(11-20)-oriented 1T-palladium diselenide surface, 5.6 Å thick by r2SCAN => work function φ 5.47 eV [expt.: PdSe2 (puckered pentagonal layered, Pbca): work function = 4.88 eV (film, 20 layers, Kelvin probe force microscopy)]
Y3AuZn2 (space group P4/mmm), neutral Zn vacancy, 24-atom cell, from the pure elements by PBEsol => formation energy E_f 1.37 eV
Sn4IrRh3Ba2 (space group P-4m2), Sb substitutional on Sn (Sb_Sn) (site 2 of 3), 1 out of 16 by mBEEF (remark: doubtful: it includes the strain energy of another functional's geometry) => substitutional energy -0.30 eV
Al2CS (space group P-4m2), In substitutional on Al (In_Al), 1 out of 16 by SG4 => substitutional energy 1.57 eV
K3ReH6 (space group Fm-3m) by HSE06 => computed bandgap energy 0.00 eV
Pt9ZrMg2 (space group P4/mmm), neutral Mg-on-Pt antisite (Mg_Pt) (site 1 of 4), supercell size: 24 atoms by r²SCAN+SOC => average DOS within approximately ±0.4 eV of the Fermi level 0.583 states/eV per atom
La5Ni2Sb (space group Fmmm), Sn substituting for Sb, 1 in 4 by PBEsol => unit-cell parameter a 11.26 angstrom, b 11.28 angstrom, cell length c 13.49 angstrom, average of the 10 shortest interatomic distances from the doping site 3.363 angstrom, relative change in mean atomic volume 0.113 %
BaLi2As2 (space group I4/mmm), Mg substitutional on Li (Mg_Li), 1 out of 18 by r²SCAN+D3(BJ)-ATM (remark: doubtful) => computed width of the largest electronic gap close to EF 0.212 eV
Rh2Ti, (010)-oriented slab, thickness ≈ 8 Å, Ni substituted for the outermost Rh by PBEsol => avg. NN distance rNN 2.371 angstrom, thickness t measured between outermost atomic centres 5.987 angstrom, nearest-neighbour separation between a substitutional atom and the host film 2.310 angstrom
Co4InSe8 (space group F-43m), Bi substituting for In, 1 in 4 by PET-OMAD-S (machine-learned potential) => substitutional energy 1.29 eV
Ag2Au2Sr (space group I4/mmm) by PBEsol => average DOS within approximately ±0.2 eV of the Fermi level 0.373 states/eV per atom
(111)-oriented Ag2Pd6B surface (space group Fm-3m), 4.6 Å thick by r²SCAN+SOC => work function φ 4.89 eV